At the r2SCAN meta-GGA level, MgFeO<sub>4</sub> [Cmcm] (remark: without scattering by spins) shows a lattice thermal conductivity along a at 300 K by the Boltzmann equation in r2SCAN of 12.16 W/(m K), a lattice thermal conductivity along b at 300 K by the Boltzmann equation in r2SCAN of 7.16 W/(m K), a lattice thermal conductivity along c at 300 K by the Boltzmann equation in r2SCAN of 7.55 W/(m K), a mean lattice thermal conductivity with one isotope of each element at 300 K by the Boltzmann equation in r2SCAN of 9.02 W/(m K) and a lattice thermal conductivity in its best direction at 300 K by the Boltzmann equation in r2SCAN of 12.16 W/(m K).

According to r²SCAN+rVV10, Mg<sub>2</sub>ZnTe<sub>3</sub> [Cc] has a lattice thermal conductivity along a at 300 K by the Boltzmann equation in r2SCAN of 10.41 W/(m K), a lattice thermal conductivity along b at 300 K by the Boltzmann equation in r2SCAN of 9.39 W/(m K), a lattice thermal conductivity along c at 300 K by the Boltzmann equation in r2SCAN of 10.42 W/(m K), a free path beyond which half of the heat is carried at 300 K by the Boltzmann equation in r2SCAN of 250.5 nm, a mean lattice thermal conductivity with one isotope of each element at 300 K by the Boltzmann equation in r2SCAN of 10.26 W/(m K) and a share of the heat-carrying phonons' scattering that is by four-phonon collisions at 300 K by the Boltzmann equation in r2SCAN of 17.9 %.

According to r²SCAN+rVV10, ordered Ga<sub>0.5</sub>Al<sub>0.5</sub>Sb [R3m] has a lattice thermal conductivity along a at 300 K by the Boltzmann equation in r2SCAN of 41.33 W/(m K), a lattice thermal conductivity along b at 300 K by the Boltzmann equation in r2SCAN of 41.33 W/(m K), a lattice thermal conductivity along c at 300 K by the Boltzmann equation in r2SCAN of 38.05 W/(m K), a free path beyond which half of the heat is carried at 300 K by the Boltzmann equation in r2SCAN of 825.6 nm, a mean lattice thermal conductivity with one isotope of each element at 300 K by the Boltzmann equation in r2SCAN of 41.11 W/(m K) and a share of the heat-carrying phonons' scattering that is by four-phonon collisions at 300 K by the Boltzmann equation in r2SCAN of 18.9 %.

According to r2SCAN meta-GGA, Ba3Ta4O12 [Im-3m] (remark: without scattering by electrons; metallic, and in good metals electrons carry most of the heat; the lattice part leaves out scattering by electrons, so may be too high) has a lattice thermal conductivity along a at 300 K by the Boltzmann equation in r2SCAN of 12.46 W/(m K), a lattice thermal conductivity along b at 300 K by the Boltzmann equation in r2SCAN of 12.46 W/(m K), a lattice thermal conductivity along c at 300 K by the Boltzmann equation in r2SCAN of 12.46 W/(m K), a mean lattice thermal conductivity with one isotope of each element at 300 K by the Boltzmann equation in r2SCAN of 12.52 W/(m K) and a lattice thermal conductivity in its best direction at 300 K by the Boltzmann equation in r2SCAN of 12.46 W/(m K).

At the r2SCAN meta-GGA level, AgCdAlTe<sub>3</sub> [Cm] shows a lattice thermal conductivity along a at 300 K by the Boltzmann equation in r2SCAN of 1.88 W/(m K), a lattice thermal conductivity along b at 300 K by the Boltzmann equation in r2SCAN of 2.25 W/(m K), a lattice thermal conductivity along c at 300 K by the Boltzmann equation in r2SCAN of 1.86 W/(m K), a free path beyond which half of the heat is carried at 300 K by the Boltzmann equation in r2SCAN of 83.9 nm, a mean lattice thermal conductivity with one isotope of each element at 300 K by the Boltzmann equation in r2SCAN of 1.99 W/(m K) and a share of the heat-carrying phonons' scattering that is by four-phonon collisions at 300 K by the Boltzmann equation in r2SCAN of 25.0 %.

According to r2SCAN meta-GGA, SrPdTeO6 [P312] has a lattice thermal conductivity along a at 300 K by the Boltzmann equation in r2SCAN of 12.47 W/(m K), a lattice thermal conductivity along b at 300 K by the Boltzmann equation in r2SCAN of 12.47 W/(m K), a lattice thermal conductivity along c at 300 K by the Boltzmann equation in r2SCAN of 4.77 W/(m K), a free path beyond which half of the heat is carried at 300 K by the Boltzmann equation in r2SCAN of 33.7 nm, a mean lattice thermal conductivity with one isotope of each element at 300 K by the Boltzmann equation in r2SCAN of 10.08 W/(m K) and a share of the heat-carrying phonons' scattering that is by four-phonon collisions at 300 K by the Boltzmann equation in r2SCAN of 4.8 %.

At the r²SCAN+rVV10 level, NiAs-type MgS shows a lattice thermal conductivity along a at 300 K by the Boltzmann equation in r2SCAN of 9.78 W/(m K), a lattice thermal conductivity along b at 300 K by the Boltzmann equation in r2SCAN of 9.78 W/(m K), a lattice thermal conductivity along c at 300 K by the Boltzmann equation in r2SCAN of 11.34 W/(m K), a free path beyond which half of the heat is carried at 300 K by the Boltzmann equation in r2SCAN of 14.4 nm, a mean lattice thermal conductivity with one isotope of each element at 300 K by the Boltzmann equation in r2SCAN of 10.84 W/(m K) and a share of the heat-carrying phonons' scattering that is by four-phonon collisions at 300 K by the Boltzmann equation in r2SCAN of 14.4 %.

According to r2SCAN meta-GGA, MgCdSi2As4 [I-4] has a lattice thermal conductivity along a at 300 K by the Boltzmann equation in r2SCAN of 10.66 W/(m K), a lattice thermal conductivity along b at 300 K by the Boltzmann equation in r2SCAN of 10.66 W/(m K), a lattice thermal conductivity along c at 300 K by the Boltzmann equation in r2SCAN of 9.48 W/(m K), a free path beyond which half of the heat is carried at 300 K by the Boltzmann equation in r2SCAN of 261.2 nm, a mean lattice thermal conductivity with one isotope of each element at 300 K by the Boltzmann equation in r2SCAN of 10.46 W/(m K) and a share of the heat-carrying phonons' scattering that is by four-phonon collisions at 300 K by the Boltzmann equation in r2SCAN of 10.3 %.

At the r2SCAN meta-GGA level, K2CdO2 [Pbcn] shows a lattice thermal conductivity along a at 300 K by the Boltzmann equation in r2SCAN of 1.37 W/(m K), a lattice thermal conductivity along b at 300 K by the Boltzmann equation in r2SCAN of 1.79 W/(m K), a lattice thermal conductivity along c at 300 K by the Boltzmann equation in r2SCAN of 2.40 W/(m K), a free path beyond which half of the heat is carried at 300 K by the Boltzmann equation in r2SCAN of 22.2 nm, a mean lattice thermal conductivity with one isotope of each element at 300 K by the Boltzmann equation in r2SCAN of 1.86 W/(m K) and a share of the heat-carrying phonons' scattering that is by four-phonon collisions at 300 K by the Boltzmann equation in r2SCAN of 10.0 %.

At the r2SCAN meta-GGA level, Bi<sub>3</sub>W<sub>2</sub>SbO<sub>12</sub> [P1] shows a lattice thermal conductivity along a at 300 K by the Boltzmann equation in r2SCAN of 1.53 W/(m K), a lattice thermal conductivity along b at 300 K by the Boltzmann equation in r2SCAN of 1.63 W/(m K), a lattice thermal conductivity along c at 300 K by the Boltzmann equation in r2SCAN of 1.08 W/(m K), a free path beyond which half of the heat is carried at 300 K by the Boltzmann equation in r2SCAN of 1.2 nm, a mean lattice thermal conductivity with one isotope of each element at 300 K by the Boltzmann equation in r2SCAN of 1.38 W/(m K) and a share of the heat-carrying phonons' scattering that is by four-phonon collisions at 300 K by the Boltzmann equation in r2SCAN of 20.2 %.

At the r2SCAN meta-GGA level, Cu<sub>2</sub>CdSiTe<sub>2</sub>S<sub>2</sub> [Fmm2] shows a lattice thermal conductivity along a at 300 K by the Boltzmann equation in r2SCAN of 2.72 W/(m K), a lattice thermal conductivity along b at 300 K by the Boltzmann equation in r2SCAN of 2.46 W/(m K), a lattice thermal conductivity along c at 300 K by the Boltzmann equation in r2SCAN of 2.00 W/(m K), a free path beyond which half of the heat is carried at 300 K by the Boltzmann equation in r2SCAN of 68.9 nm, a mean lattice thermal conductivity with one isotope of each element at 300 K by the Boltzmann equation in r2SCAN of 2.42 W/(m K) and a share of the heat-carrying phonons' scattering that is by four-phonon collisions at 300 K by the Boltzmann equation in r2SCAN of 15.6 %.

At the r²SCAN+rVV10 level, Rb<sub>2</sub>SiAs<sub>2</sub> [Ibam] shows a lattice thermal conductivity along a at 300 K by the Boltzmann equation in r2SCAN of 0.99 W/(m K), a lattice thermal conductivity along b at 300 K by the Boltzmann equation in r2SCAN of 0.80 W/(m K), a lattice thermal conductivity along c at 300 K by the Boltzmann equation in r2SCAN of 2.60 W/(m K), a free path beyond which half of the heat is carried at 300 K by the Boltzmann equation in r2SCAN of 18.1 nm, a mean lattice thermal conductivity with one isotope of each element at 300 K by the Boltzmann equation in r2SCAN of 1.47 W/(m K) and a share of the heat-carrying phonons' scattering that is by four-phonon collisions at 300 K by the Boltzmann equation in r2SCAN of 9.5 %.

According to r²SCAN+rVV10, ordered Hg<sub>0.25</sub>Cd<sub>0.75</sub>Te [P-43m] has a lattice thermal conductivity along a at 300 K by the Boltzmann equation in r2SCAN of 1.31 W/(m K), a lattice thermal conductivity along b at 300 K by the Boltzmann equation in r2SCAN of 1.31 W/(m K), a lattice thermal conductivity along c at 300 K by the Boltzmann equation in r2SCAN of 1.31 W/(m K), a free path beyond which half of the heat is carried at 300 K by the Boltzmann equation in r2SCAN of 14.9 nm, a mean lattice thermal conductivity with one isotope of each element at 300 K by the Boltzmann equation in r2SCAN of 1.31 W/(m K) and a share of the heat-carrying phonons' scattering that is by four-phonon collisions at 300 K by the Boltzmann equation in r2SCAN of 36.1 %.

According to r²SCAN+rVV10, CdBiP [C2] (remark: without scattering by electrons) has a lattice thermal conductivity along a at 300 K by the Boltzmann equation in r2SCAN of 1.91 W/(m K), a lattice thermal conductivity along b at 300 K by the Boltzmann equation in r2SCAN of 1.26 W/(m K), a lattice thermal conductivity along c at 300 K by the Boltzmann equation in r2SCAN of 2.05 W/(m K), a mean lattice thermal conductivity with one isotope of each element at 300 K by the Boltzmann equation in r2SCAN of 1.66 W/(m K) and a lattice thermal conductivity in its best direction at 300 K by the Boltzmann equation in r2SCAN of 2.21 W/(m K).

At the r2SCAN meta-GGA level, CdMoN<sub>2</sub> [P6<sub>3</sub>/mmc] (remark: without scattering by electrons; metallic, and in good metals electrons carry most of the heat; the lattice part leaves out scattering by electrons, so may be too high) shows a lattice thermal conductivity along a at 300 K by the Boltzmann equation in r2SCAN of 19.86 W/(m K), a lattice thermal conductivity along b at 300 K by the Boltzmann equation in r2SCAN of 19.86 W/(m K), a lattice thermal conductivity along c at 300 K by the Boltzmann equation in r2SCAN of 4.61 W/(m K), a mean lattice thermal conductivity with one isotope of each element at 300 K by the Boltzmann equation in r2SCAN of 16.34 W/(m K) and a lattice thermal conductivity in its best direction at 300 K by the Boltzmann equation in r2SCAN of 19.86 W/(m K).

At the r2SCAN meta-GGA level, CuTaO3 [C2/m] shows a lattice thermal conductivity along a at 300 K by the Boltzmann equation in r2SCAN of 3.52 W/(m K), a lattice thermal conductivity along b at 300 K by the Boltzmann equation in r2SCAN of 2.51 W/(m K), a lattice thermal conductivity along c at 300 K by the Boltzmann equation in r2SCAN of 3.37 W/(m K), a free path beyond which half of the heat is carried at 300 K by the Boltzmann equation in r2SCAN of 46.5 nm, a mean lattice thermal conductivity with one isotope of each element at 300 K by the Boltzmann equation in r2SCAN of 3.14 W/(m K) and a share of the heat-carrying phonons' scattering that is by four-phonon collisions at 300 K by the Boltzmann equation in r2SCAN of 16.2 %.

At the r2SCAN meta-GGA level, BaTi2O5 [Pnma] shows a lattice thermal conductivity along a at 300 K by the Boltzmann equation in r2SCAN of 2.67 W/(m K), a lattice thermal conductivity along b at 300 K by the Boltzmann equation in r2SCAN of 5.34 W/(m K), a lattice thermal conductivity along c at 300 K by the Boltzmann equation in r2SCAN of 3.54 W/(m K), a free path beyond which half of the heat is carried at 300 K by the Boltzmann equation in r2SCAN of 25.7 nm, a mean lattice thermal conductivity with one isotope of each element at 300 K by the Boltzmann equation in r2SCAN of 3.87 W/(m K) and a share of the heat-carrying phonons' scattering that is by four-phonon collisions at 300 K by the Boltzmann equation in r2SCAN of 4.8 %. When BaTi2O5 (C2) is measured, the thermal conductivity is 0.0302 W/(cm K) (328.3 K).

According to r2SCAN meta-GGA, calcite-type ScBO<sub>3</sub> has a lattice thermal conductivity along a at 300 K by the Boltzmann equation in r2SCAN of 18.34 W/(m K), a lattice thermal conductivity along b at 300 K by the Boltzmann equation in r2SCAN of 18.34 W/(m K), a lattice thermal conductivity along c at 300 K by the Boltzmann equation in r2SCAN of 17.13 W/(m K), a free path beyond which half of the heat is carried at 300 K by the Boltzmann equation in r2SCAN of 33.0 nm, a mean lattice thermal conductivity with one isotope of each element at 300 K by the Boltzmann equation in r2SCAN of 18.13 W/(m K) and a share of the heat-carrying phonons' scattering that is by four-phonon collisions at 300 K by the Boltzmann equation in r2SCAN of 4.7 %. Experiment gives it a thermal conductivity of 23 W/(m K) (along c, 300 K, absolute steady-state longitudinal heat flow).

According to r²SCAN+rVV10, Ag<sub>2</sub>ZnGeTe<sub>4</sub> [I-4] has a lattice thermal conductivity along a at 300 K by the Boltzmann equation in r2SCAN of 1.21 W/(m K), a lattice thermal conductivity along b at 300 K by the Boltzmann equation in r2SCAN of 1.21 W/(m K), a lattice thermal conductivity along c at 300 K by the Boltzmann equation in r2SCAN of 1.15 W/(m K), a free path beyond which half of the heat is carried at 300 K by the Boltzmann equation in r2SCAN of 38.8 nm, a mean lattice thermal conductivity with one isotope of each element at 300 K by the Boltzmann equation in r2SCAN of 1.20 W/(m K) and a share of the heat-carrying phonons' scattering that is by four-phonon collisions at 300 K by the Boltzmann equation in r2SCAN of 28.0 %.

At the r2SCAN meta-GGA level, Nd<sub>3</sub>BiO<sub>4</sub>Cl<sub>4</sub> [Pmm2] shows a lattice thermal conductivity along a at 300 K by the Boltzmann equation in r2SCAN of 5.93 W/(m K), a lattice thermal conductivity along b at 300 K by the Boltzmann equation in r2SCAN of 4.23 W/(m K), a lattice thermal conductivity along c at 300 K by the Boltzmann equation in r2SCAN of 1.22 W/(m K), a free path beyond which half of the heat is carried at 300 K by the Boltzmann equation in r2SCAN of 15.2 nm, a mean lattice thermal conductivity with one isotope of each element at 300 K by the Boltzmann equation in r2SCAN of 3.84 W/(m K) and a share of the heat-carrying phonons' scattering that is by four-phonon collisions in r2SCAN at 300 K of 6.56 %.

According to r2SCAN meta-GGA, chalcopyrite CuBS<sub>2</sub> has a lattice thermal conductivity along a at 300 K by the Boltzmann equation in r2SCAN of 10.99 W/(m K), a lattice thermal conductivity along b at 300 K by the Boltzmann equation in r2SCAN of 10.99 W/(m K), a lattice thermal conductivity along c at 300 K by the Boltzmann equation in r2SCAN of 12.80 W/(m K), a free path beyond which half of the heat is carried at 300 K by the Boltzmann equation in r2SCAN of 220.7 nm, a mean lattice thermal conductivity with one isotope of each element at 300 K by the Boltzmann equation in r2SCAN of 11.76 W/(m K) and a share of the heat-carrying phonons' scattering that is by four-phonon collisions at 300 K by the Boltzmann equation in r2SCAN of 8.1 %.

According to r²SCAN+rVV10, AgIn<sub>5</sub>Se<sub>8</sub> [P-42m] has a lattice thermal conductivity along a at 300 K by the Boltzmann equation in r2SCAN of 2.34 W/(m K), a lattice thermal conductivity along b at 300 K by the Boltzmann equation in r2SCAN of 2.34 W/(m K), a lattice thermal conductivity along c at 300 K by the Boltzmann equation in r2SCAN of 0.90 W/(m K), a free path beyond which half of the heat is carried at 300 K by the Boltzmann equation in r2SCAN of 21.8 nm, a mean lattice thermal conductivity with one isotope of each element at 300 K by the Boltzmann equation in r2SCAN of 1.88 W/(m K) and a share of the heat-carrying phonons' scattering that is by four-phonon collisions at 300 K by the Boltzmann equation in r2SCAN of 22.5 %.

At the r2SCAN meta-GGA level, Y<sub>3</sub>Al<sub>5</sub>O<sub>12</sub> garnet shows a lattice thermal conductivity along a at 300 K by the Boltzmann equation in r2SCAN of 9.63 W/(m K), a lattice thermal conductivity along b at 300 K by the Boltzmann equation in r2SCAN of 9.63 W/(m K), a lattice thermal conductivity along c at 300 K by the Boltzmann equation in r2SCAN of 9.63 W/(m K), a free path beyond which half of the heat is carried at 300 K by the Boltzmann equation in r2SCAN of 177.6 nm, a mean lattice thermal conductivity with one isotope of each element at 300 K by the Boltzmann equation in r2SCAN of 9.69 W/(m K) and a share of the heat-carrying phonons' scattering that is by four-phonon collisions at 300 K by the Boltzmann equation in r2SCAN of 2.0 %. When it is measured, the thermal conductivity is 13 W/(m K) (300 K) and the thermal conductivity is 0.13 W/(cm K) (garnet, single crystal).

At the r2SCAN meta-GGA level, TlAlF<sub>4</sub> [C2/c] shows a lattice thermal conductivity along a at 300 K by the Boltzmann equation in r2SCAN of 0.96 W/(m K), a lattice thermal conductivity along b at 300 K by the Boltzmann equation in r2SCAN of 3.24 W/(m K), a lattice thermal conductivity along c at 300 K by the Boltzmann equation in r2SCAN of 3.49 W/(m K), a free path beyond which half of the heat is carried at 300 K by the Boltzmann equation in r2SCAN of 2.1 nm, a mean lattice thermal conductivity with one isotope of each element at 300 K by the Boltzmann equation in r2SCAN of 2.44 W/(m K) and a share of the heat-carrying phonons' scattering that is by four-phonon collisions at 300 K by the Boltzmann equation in r2SCAN of 21.1 %.

According to r²SCAN+rVV10, ReTeSe [F-43m] has a lattice thermal conductivity along a at 300 K by the Boltzmann equation in r2SCAN of 10.71 W/(m K), a lattice thermal conductivity along b at 300 K by the Boltzmann equation in r2SCAN of 10.71 W/(m K), a lattice thermal conductivity along c at 300 K by the Boltzmann equation in r2SCAN of 10.71 W/(m K), a free path beyond which half of the heat is carried at 300 K by the Boltzmann equation in r2SCAN of 123.1 nm, a mean lattice thermal conductivity with one isotope of each element at 300 K by the Boltzmann equation in r2SCAN of 11.08 W/(m K) and a share of the heat-carrying phonons' scattering that is by four-phonon collisions at 300 K by the Boltzmann equation in r2SCAN of 1.4 %.

At the r2SCAN meta-GGA level, delafossite CuGaO<sub>2</sub> [R-3m] shows a lattice thermal conductivity along a at 300 K by the Boltzmann equation in r2SCAN of 23.24 W/(m K), a lattice thermal conductivity along b at 300 K by the Boltzmann equation in r2SCAN of 23.24 W/(m K), a lattice thermal conductivity along c at 300 K by the Boltzmann equation in r2SCAN of 42.98 W/(m K), a free path beyond which half of the heat is carried at 300 K by the Boltzmann equation in r2SCAN of 125.7 nm, a mean lattice thermal conductivity with one isotope of each element at 300 K by the Boltzmann equation in r2SCAN of 30.37 W/(m K) and a share of the heat-carrying phonons' scattering that is by four-phonon collisions at 300 K by the Boltzmann equation in r2SCAN of 14.6 %.

According to r2SCAN meta-GGA, chalcopyrite CdSiAs<sub>2</sub> [I-42d] has a lattice thermal conductivity along a at 300 K by the Boltzmann equation in r2SCAN of 7.99 W/(m K), a lattice thermal conductivity along b at 300 K by the Boltzmann equation in r2SCAN of 7.99 W/(m K), a lattice thermal conductivity along c at 300 K by the Boltzmann equation in r2SCAN of 7.15 W/(m K), a free path beyond which half of the heat is carried at 300 K by the Boltzmann equation in r2SCAN of 244.2 nm, a mean lattice thermal conductivity with one isotope of each element at 300 K by the Boltzmann equation in r2SCAN of 7.82 W/(m K) and a share of the heat-carrying phonons' scattering that is by four-phonon collisions at 300 K by the Boltzmann equation in r2SCAN of 13.0 %.

At the r2SCAN meta-GGA level, zinc blende BeS [F-43m] shows a lattice thermal conductivity along a at 300 K by the Boltzmann equation in r2SCAN of 149.93 W/(m K), a lattice thermal conductivity along b at 300 K by the Boltzmann equation in r2SCAN of 149.93 W/(m K), a lattice thermal conductivity along c at 300 K by the Boltzmann equation in r2SCAN of 149.93 W/(m K), a free path beyond which half of the heat is carried at 300 K by the Boltzmann equation in r2SCAN of 153.5 nm, a mean lattice thermal conductivity with one isotope of each element at 300 K by the Boltzmann equation in r2SCAN of 162.57 W/(m K) and a share of the heat-carrying phonons' scattering that is by four-phonon collisions at 300 K by the Boltzmann equation in r2SCAN of 5.1 %.

At the r²SCAN+rVV10 level, CdAl<sub>4</sub>Sb<sub>4</sub>S [R3m] shows a lattice thermal conductivity along a at 300 K by the Boltzmann equation in r2SCAN of 15.17 W/(m K), a lattice thermal conductivity along b at 300 K by the Boltzmann equation in r2SCAN of 15.17 W/(m K), a lattice thermal conductivity along c at 300 K by the Boltzmann equation in r2SCAN of 8.26 W/(m K), a free path beyond which half of the heat is carried at 300 K by the Boltzmann equation in r2SCAN of 96.4 nm, a mean lattice thermal conductivity with one isotope of each element at 300 K by the Boltzmann equation in r2SCAN of 13.16 W/(m K) and a share of the heat-carrying phonons' scattering that is by four-phonon collisions at 300 K by the Boltzmann equation in r2SCAN of 20.8 %.

At the r²SCAN+rVV10 level, 2H-MoSe<sub>2</sub> [P6<sub>3</sub>/mmc] shows a lattice thermal conductivity along a at 300 K by the Boltzmann equation in r2SCAN of 49.07 W/(m K), a lattice thermal conductivity along b at 300 K by the Boltzmann equation in r2SCAN of 49.07 W/(m K), a lattice thermal conductivity along c at 300 K by the Boltzmann equation in r2SCAN of 1.64 W/(m K), a free path beyond which half of the heat is carried at 300 K by the Boltzmann equation in r2SCAN of 124.4 nm, a mean lattice thermal conductivity with one isotope of each element at 300 K by the Boltzmann equation in r2SCAN of 36.04 W/(m K) and a share of the heat-carrying phonons' scattering that is by four-phonon collisions at 300 K by the Boltzmann equation in r2SCAN of 2.3 %. As measured, it has a thermal conductivity of 30 W/(m K) (in the basal plane, 295 K, frequency-domain magneto-optical Kerr effect) and a thermal conductivity of 2.5 W/(m K) (along c, 295 K, time-domain thermoreflectance).

At the r2SCAN meta-GGA level, InAl2P3 [Cc] shows a lattice thermal conductivity along a at 300 K by the Boltzmann equation in r2SCAN of 25.32 W/(m K), a lattice thermal conductivity along b at 300 K by the Boltzmann equation in r2SCAN of 21.62 W/(m K), a lattice thermal conductivity along c at 300 K by the Boltzmann equation in r2SCAN of 26.09 W/(m K), a free path beyond which half of the heat is carried at 300 K by the Boltzmann equation in r2SCAN of 537.9 nm, a mean lattice thermal conductivity with one isotope of each element at 300 K by the Boltzmann equation in r2SCAN of 24.36 W/(m K) and a share of the heat-carrying phonons' scattering that is by four-phonon collisions at 300 K by the Boltzmann equation in r2SCAN of 6.0 %.

At the r2SCAN meta-GGA level, CaTe<sub>3</sub>O<sub>8</sub> [C2/c] shows a lattice thermal conductivity along a at 300 K by the Boltzmann equation in r2SCAN of 3.73 W/(m K), a lattice thermal conductivity along b at 300 K by the Boltzmann equation in r2SCAN of 2.67 W/(m K), a lattice thermal conductivity along c at 300 K by the Boltzmann equation in r2SCAN of 5.38 W/(m K), a free path beyond which half of the heat is carried at 300 K by the Boltzmann equation in r2SCAN of 31.8 nm, a mean lattice thermal conductivity with one isotope of each element at 300 K by the Boltzmann equation in r2SCAN of 4.10 W/(m K) and a share of the heat-carrying phonons' scattering that is by four-phonon collisions at 300 K by the Boltzmann equation in r2SCAN of 4.9 %.